crystal & space group & functional & remark & K0 [GPa] & expt. \\
\hline
hexagonal Ti2TaCu6 & P6/mmm, #191 & EAM (force field) & - & 120 & - \\
TiSiGe & Pm & PET-OMat-S (machine-learned potential) & - & 112 & - \\
monoclinic SnPb5SeTeS4 & Pm, #6 & PET-OMat-S (machine-learned potential) & - & 33 & - \\
monoclinic BiSb3Te6 & Pm, #6 & PET-OMat-S+D3(BJ) (machine-learned potential) & - & 30 & BiSb3Te6 (alloy, R-3m): bulk modulus = 39 GPa (ultrasonic pulse-echo) \\
tetragonal Zr2AuAg & I4/mmm, #139 & DFT-PBEsol & - & 130 & - \\
orthorhombic TiRu4SiGe2 & Pmmm, #47 & DFT (r2SCAN) & - & 247 & - \\
tetragonal Ba2RhPdGa & P4/nmm, #129 & DFT-PBEsol & - & 35 & - \\
Ti3FeAl3Si2 & P-62m & DFT-PBEsol & - & 139 & - \\
tetragonal strontium thiogallate & I422, #97 & PET-OMat-S (machine-learned potential) & - & 35 & - \\
triclinic PbBiAsO5 & P-1, #2 & MACE-MPA-0 (machine-learned potential) & - & 29 & - \\
orthorhombic CuAl2PSe2 & F222, #22 & DFT-PBEsol & doubtful: it relaxed to a cell whose proportions differ from the given one's by over 8% & 78 & - \\
monoclinic Fe5Co3NiPd & Cm, #8 & MACE-MPA-0 (machine-learned potential) & - & 188 & - \\
monoclinic aluminium tantalate & P2/c, #13 & MACE-MPA-0 (machine-learned potential) & - & 197 & - \\
hexagonal CaPd2Sn & P63/mmc, #194 & SevenNet-0 (machine-learned potential) & - & 71 & - \\
monoclinic V7Mo2 & C2/m, #12 & PET-OMAD-S (machine-learned potential) & - & 183 & - \\
cubic MgCd3Se4 & P-43m, #215 & DFT (r2SCAN) & - & 52 & - \\